| crystal | space group | system | experimental value | functional | remark | bulk modulus [GPa] |
|---|---|---|---|---|---|---|
| AlGaCdSe₃Te | P1, #1 | - | - | r2SCAN meta-GGA | - | 36 |
| IrKCs₂O₆ | Fm-3m, #225 | - | - | DFT (PBEsol) | - | 40 |
| Ni₅Co | Cmmm, #65 | - | - | SevenNet-l3i5 (machine-learned potential) | - | 230 |
| InHO | P-1, #2 | - | - | rev-vdW-DF2 | - | 27 |
| AgRu₄Ir | P3m1, #156 | - | - | MACE-MPA-0 (machine-learned potential) | - | 254 |
| Ga₂AgAu₂La | P-3m1, #164 | - | - | PET-OMat-S (machine-learned potential) | - | 82 |
| BiCsTe₂ | R3m, #160 | - | - | HSE06 hybrid DFT | - | 26 |
| Ga₄PdCo₂Ir | C2, #5 | - | - | SevenNet-0 (machine-learned potential) | - | 152 |
| Ta3W2Co | Cmmm | - | - | PET-OMat-S (machine-learned potential) | - | 222 |
| LaBr₃ | R-3, #148 | - | - | MACE-MPA-0+D3(BJ) (machine-learned potential) | - | 8 |
| CuAg₂SiSe₄ | I-42m, #121 | - | - | DFT (PBEsol) | - | 68 |
| Sn₂In₅ | C2/m, #12 | - | - | MACE-MPA-0 (machine-learned potential) | doubtful: it relaxed to a cell whose proportions differ from the given one's by over 8% | 34 |
| AlCoF₆ | R-3, #148 | - | - | PET-OMat-S (machine-learned potential) | - | 34 |
| W2RuPt9 | P4/mmm | - | - | r2SCAN meta-GGA | - | 287 |
| Cu₃BeO₄ | P-43m, #215 | - | - | r2SCAN meta-GGA | doubtful: the cell is unstable against strain in DFT | 173 |
| Sn₃Mg₂O₈ | C2/m, #12 | - | - | SevenNet-l3i5 (machine-learned potential) | - | 112 |
| RhCo₅MoTa | P4/mmm, #123 | - | - | DFT (PBEsol) | - | 284 |
| NiRhAl2 | Fm-3m | - | - | PET-OMat-S (machine-learned potential) | - | 171 |
| NiCo₂Mn | I-4m2, #119 | - | - | DFT-LDA | - | 267 |
| ZnSiSbP | I212121 | - | - | MACE-MPA-0 (machine-learned potential) | - | 65 |
| Zr₅N₄ | R-3m, #166 | - | - | PET-MAD-S 1.6 (machine-learned potential) | - | 163 |
| CoFe₆Ge | P4/mmm, #123 | - | - | PET-OMat-S (machine-learned potential) | - | 143 |
| Ag₂Au₅Mg | I4/mmm, #139 | - | - | DFT (PBEsol) | - | 142 |
| Zr₂Sc₂O₇ | Fd-3m, #227 | - | - | SevenNet-l3i5 (machine-learned potential) | - | 159 |
| Cu₄CoTa | F-43m, #216 | - | - | SevenNet-l3i5 (machine-learned potential) | - | 241 |
| GaTlLi₂Se₄ | I-42m, #121 | - | - | PET-MAD-S 1.6 (machine-learned potential) | - | 37 |
| Ni₆CrHf | Pmm2, #25 | - | - | PET-OMat-S (machine-learned potential) | - | 182 |
| CrO₂ | R3m, #160 | lattice fixed to that of MoO₂ | CrO2 (P42/mnm): bulk modulus 235 GPa (powder, high-pressure X-ray diffraction) | r2SCAN+D3(BJ) | doubtful: the result may have an error that comes from the set-up or the analysis | 42 |
| Ir₂W | C2/m, #12 | - | - | r2SCAN meta-GGA | - | 358 |
| Ga₆Mo | Fm-3m, #225 | - | - | PET-OMat-S (machine-learned potential) | doubtful: the cell is unstable against strain in DFT | 86 |
| PtBaO₃ | Cmcm, #63 | - | - | MACE-MPA-0 (machine-learned potential) | - | 131 |
| Co₂Ir₂Ru₃ | R-3m, #166 | - | - | MACE-MPA-0 (machine-learned potential) | - | 285 |